Simulation summary

DFT (PBEsol) predicts that MnPd2Ga (Fm-3m, #225) has a density of electronic states g(E) within roughly 0.2 eV on either side of the Fermi level of 0.486 states/eV per atom, a mean carrier speed at the Fermi energy of 6.281 10⁵ m/s, a spin polarisation of the electronic states near the Fermi level of -19.80 % and a highest spin magnetic moment among all atomic sites of 3.634 Bohr magnetons.

OFR2 gives ordered YSe0.8S0.2 (I4/mmm, #139) (cell parameters taken from La5Se4S) a density of electronic states g(E) within roughly 0.2 eV on either side of the Fermi level of 0.614 states/eV per atom.

DFT (r2SCAN) predicts that NbNi2 (I4/mmm, #139) has a density of electronic states g(E) within roughly 0.2 eV on either side of the Fermi level of 0.485 states/eV per atom, a mean carrier speed at the Fermi energy of 3.936 10⁵ m/s, a G_VRH of 71.88 GPa, an E_VRH of 194.2 GPa, an elastic stiffness c11 of 270.0 GPa and an elastic stiffness c12 of 220.4 GPa.

HISS+SOC predicts that LaPdSi2 (Cmcm) (+0.75% biaxial strain in the (001) plane) (remark: doubtful: the k-mesh, or the interpolation on it, may be too coarse) has a density of electronic states g(E) within roughly 0.2 eV on either side of the Fermi level of 0.322 states/eV per atom.

DFT (PBEsol) gives Ti5C2N3 (Immm, #71) (+3% (001) biaxial strain) a density of electronic states g(E) within roughly 0.2 eV on either side of the Fermi level of 0.355 states/eV per atom, a strain energy per atom of 31.72 meV per atom and a mean in-plane stress σ_∥ (positive = tensile) of 17.08 GPa.

OFR2 predicts that Ta6Mo (I4/mmm, #139) (P = 6 GPa) has a density of electronic states g(E) within roughly 0.2 eV on either side of the Fermi level of 1.140 states/eV per atom.

DFT (r2SCAN) predicts that Sr2PtO2F2 (I4/mmm, #139) has a density of electronic states g(E) within roughly 0.2 eV on either side of the Fermi level of 0.359 states/eV per atom.

HSEsol predicts that ZrTa3Si3Ge (Pm, #6) has a density of electronic states g(E) within roughly 0.2 eV on either side of the Fermi level of 0.386 states/eV per atom.

DFT (PBEsol) predicts that Ta2Co2SiGe (Pm) has a density of electronic states g(E) within roughly 0.2 eV on either side of the Fermi level of 0.756 states/eV per atom.

WC gives Co4NiCu (P-6) a density of electronic states g(E) within roughly 0.2 eV on either side of the Fermi level of 0.970 states/eV per atom, a spin polarisation of the electronic states near the Fermi level of -67.38 % and a highest spin magnetic moment among all atomic sites of 1.683 Bohr magnetons.

r2SCAN+rVV10+SOC predicts that Cu2Te (C2/m, #12) has a density of electronic states g(E) within roughly 0.2 eV on either side of the Fermi level of 0.225 states/eV per atom.

DFT (PBEsol) gives La2RhPt3Ge4 (P-4m2, #115) (remark: doubtful) a density of electronic states g(E) within roughly 0.2 eV on either side of the Fermi level of 0.596 states/eV per atom.

MS1 predicts that TiNiZn5 (P4/mmm, #123) (+1.6% (001) biaxial strain) has a density of electronic states g(E) within roughly 0.2 eV on either side of the Fermi level of 0.396 states/eV per atom.

DFT (r2SCAN) gives Ti2RuC (P63/mmc) a density of electronic states g(E) within roughly 0.2 eV on either side of the Fermi level of 0.704 states/eV per atom, a G_VRH of 74.38 GPa, an E_VRH of 200.2 GPa, an elastic stiffness c11 of 378.8 GPa, an elastic stiffness c12 of 129.2 GPa and an elastic stiffness c13 of 130.7 GPa.

DFT (PBEsol) predicts that URuGa5 (P4/mmm) (remark: not the ground state) has a density of electronic states g(E) within roughly 0.2 eV on either side of the Fermi level of 0.852 states/eV per atom, a spin polarisation of the electronic states near the Fermi level of 3.69 % and a highest spin magnetic moment among all atomic sites of 1.282 Bohr magnetons.

MS2 gives ScIr2Cd (Fm-3m, #225) a density of electronic states g(E) within roughly 0.2 eV on either side of the Fermi level of 0.510 states/eV per atom and a mean carrier speed at the Fermi energy of 6.140 10⁵ m/s.

DFT (PBEsol) gives UAs (P6_3/mmc, #194) (starting from the NiAs-type structure) a density of electronic states g(E) within roughly 0.2 eV on either side of the Fermi level of 2.231 states/eV per atom, a mean carrier speed at the Fermi energy of 1.094 10⁵ m/s, a spin polarisation of the electronic states near the Fermi level of 73.15 %, a G_VRH of 39.04 GPa, an E_VRH of 101.8 GPa and a highest spin magnetic moment among all atomic sites of 2.074 Bohr magnetons. In experiments on UAs (phase not stated), the ordered moment is 2.2 μB (for U, 4.2 K, +--+ antiferromagnetic structure, neutron diffraction).

mBEEF gives Ir3Te2 (R32) (on the lattice of Pt3Te2) a density of electronic states g(E) within roughly 0.2 eV on either side of the Fermi level of 0.670 states/eV per atom.

DFT (LDA) gives TiTa2Fe3 (P4/mmm, #123) a density of electronic states g(E) within roughly 0.2 eV on either side of the Fermi level of 0.863 states/eV per atom, a spin polarisation of the electronic states near the Fermi level of 58.34 %, a G_VRH of 71.68 GPa, an E_VRH of 195.9 GPa, an elastic stiffness c11 of 340.1 GPa and an elastic stiffness c12 of 185.7 GPa.

WC predicts that C15 ZrCo2 has a density of electronic states g(E) within roughly 0.2 eV on either side of the Fermi level of 1.268 states/eV per atom.

hybrid DFT (HSE06) predicts that Sn4ZnTe5 (I4, #79) has a density of electronic states g(E) within roughly 0.2 eV on either side of the Fermi level of 0.083 states/eV per atom.

BEEF-vdW gives D03 Fe3Ge (+1.5% [111] uniaxial strain) a density of electronic states g(E) within roughly 0.2 eV on either side of the Fermi level of 0.768 states/eV per atom, a mean carrier speed at the Fermi energy of 2.906 10⁵ m/s, a spin polarisation of the electronic states near the Fermi level of -23.84 %, a highest spin magnetic moment among all atomic sites of 2.539 Bohr magnetons, a MAE per atom (> 0 for easy axis) of 0.002 meV per atom and a K_MCA (> 0 for an easy axis) of 0.026 MJ/m³. In the lab, unstrained Fe3Ge (Pm-3m) shows an ordered moment of 2.2 μB (for Fe, by magnetisation measurements).

BEEF-vdW gives MnIr2Ga4 (R-3m, #166) a density of electronic states g(E) within roughly 0.2 eV on either side of the Fermi level of 0.349 states/eV per atom, a spin polarisation of the electronic states near the Fermi level of -19.44 % and a highest spin magnetic moment among all atomic sites of 3.332 Bohr magnetons.

hybrid DFT (HSE06) predicts that Zr2PdCu (P4/mmm, #123) (+2% [110] uniaxial strain) has a density of electronic states g(E) within roughly 0.2 eV on either side of the Fermi level of 0.668 states/eV per atom and a mean carrier speed at the Fermi energy of 5.006 10⁵ m/s.